Computed values

tetragonal platinum nickel silicide (PtNiSi2) [#99] / DFT (LDA) (remark: doubtful: it includes the strain energy of another functional's geometry) / enthalpy of formation -0.56 eV per atom
rhombohedral titanium lead bismuth oxide (Ti2PbBiO6) [#146], two-dimensional structure, 1-layer / DFT-r2SCAN (remark: doubtful: it includes the strain energy of another functional's geometry) / enthalpy of formation -2.32 eV per atom
tetragonal SnSi2Ge3 [#119] / DFT-PBE (remark: doubtful: it includes the strain energy of another functional's geometry) / enthalpy of formation 0.09 eV per atom
Si6CSn2Ge3 [Cm] / SevenNet-0 (machine-learned potential) / enthalpy of formation 0.21 eV per atom
orthorhombic ordered Sn0.5Ge0.5Se [#26] / rev-vdW-DF2 / enthalpy of formation -0.35 eV per atom
Ti2Nb2C3N [I4/mmm] / DFT-PBEsol / enthalpy of formation -1.00 eV per atom
Si2C [Pm] / WC (remark: doubtful: it includes the strain energy of another functional's geometry) / enthalpy of formation 0.40 eV per atom
ZnTe (zinc telluride) / PET-OMat-S+D3(BJ) (machine-learned potential) / enthalpy of formation -0.39 eV per atom [experimental value: formation enthalpy = -120 kJ/mol (298 K, thermochemical tables)]